{"formula": "RhRu11", "sg": "No. 38", "case": "H_i^0 defect, 36-atom cell", "xc": "r2SCAN", "electronic density of states near the Fermi level (within about 0.4 eV) [states/eV per atom]": 0.767}
{"formula": "HInO2", "sg": "No. 31", "case": "(100) surface plane, 6.6 Å film", "xc": "PBEsol", "calculated VBM–CBM gap [eV]": 1.79, "experiment": "HInO2 (Pmn21): optical gap = 3.7 eV (at an unstated temperature, by diffuse reflectance, on a powder)"}
{"formula": "NiCoFe", "sg": "No. 44", "case": "(100) surface plane, 5.0 Å film", "xc": "PBE", "surface energy [J m-2]": 2.29}
{"formula": "PbSe", "case": "thin film exposing the (001) face, about 9 Å thick, with Sr for the outermost Pb", "xc": "PBEsol", "electron affinity (EA) [eV]": 2.96}
{"formula": "SnV12GeSi2", "sg": "No. 202", "xc": "PET-OMat-S (machine-learned potential)", "bulk modulus B [GPa]": 163}
{"formula": "LiH2N", "sg": "Fddd", "case": "Si substituting for N, 12.5% Si", "xc": "PBEsol", "remark": "doubtful", "calculated widest DOS gap near the Fermi level E_F [eV]": 0.883}
{"formula": "ZrTiO4", "sg": "Pmn21", "case": "(100) surface, 3.9 Å film", "xc": "PBE", "electron affinity (EA) [eV]": 3.45}
{"formula": "ordered Sc0.5Al0.5N", "sg": "No. 12", "case": "Ge_N defect (next to 4 Al and 2 Sc), 1 in 16", "xc": "PBEsol", "remark": "doubtful", "total magnetization of the cell [μ_B]": 0.314, "largest single-site spin moment (m_max) [μ_B]": 0.081}
{"formula": "TaGaAs", "sg": "C2", "xc": "MACE-MPA-0 (machine-learned potential)", "bulk modulus B [GPa]": 200}
{"formula": "NaCl-type ScSb", "case": "(110) surface plane, 10.2 Å film", "xc": "LDA", "E_vac − E_F [eV]": 4.47}
{"formula": "CsCl-type CsH", "sg": "No. 221", "xc": "PET-MAD-S 1.6 (machine-learned potential)", "mean atomic volume [Å³ per atom]": 27.9, "experiment": "CsH (Fm-3m): volume = 32.40 Å³/atom (diffraction)"}
{"formula": "MoW3GeSi7", "sg": "No. 107", "xc": "PBEsol", "electronic density of states near the Fermi level (within about 0.4 eV) [states/eV per atom]": 0.152}